Simulation summary

With r²SCAN, we obtain for NaCu3Ti2Ta2O12 [Pn-3] a mean atomic volume of 10 Å^3/atom.
With r²SCAN, we obtain for Rb$_{2}$TeO$_{4}$ [C2/m, No. 12] a mean atomic volume of 21 Å^3/atom.
With r²SCAN, we obtain for ScCoSi [P4/nmm] a mean atomic volume of 15 Å^3/atom.
With r²SCAN, we obtain for TiMoTc [Cmmm, No. 65] a mean atomic volume of 15 Å^3/atom.
With r²SCAN, we obtain for Zr$_{7}$Sn$_{2}$N$_{6}$ [R-3m, No. 166] a mean atomic volume of 14 Å^3/atom.
With r2SCANh, we obtain for B13C3N12 [P-3m1] a mean atomic volume of 9 Å^3/atom.
Calculations on Na$_{3}$TaF$_{8}$ [C2/c, No. 15] with r²SCAN yield a mean atomic volume of 12 Å^3/atom. Experiment gives it a volume of 12.42 Å³/atom (diffraction).
Calculations on Hf4N5 [R-3m] with r²SCAN yield a mean atomic volume of 12 Å^3/atom.